Crystal  Space group  System  Method  Result  experiment
NaCl-type sodium bromide  -  at p = 4.5 GPa  GLLB-SC  calculated E_g 8.21 eV  NaBr (NaCl structure, Fm-3m) at ambient pressure: band gap 7.5 eV
fcc titanium  -  -  SevenNet-l3i5 (machine-learned potential)  cell volume per atom 17.3 A^3/atom  Ti (P63/mmc): volume 17.66 Å³/atom (diffraction)
Mo2Si5C7  R3m  -  LAK  average DOS within approximately ±0.4 eV of the Fermi level 0.250 states/eV per atom  -
SnSi7C8  R3m  -1% (0001) biaxial strain  PBE  calculated E_g 0.25 eV  -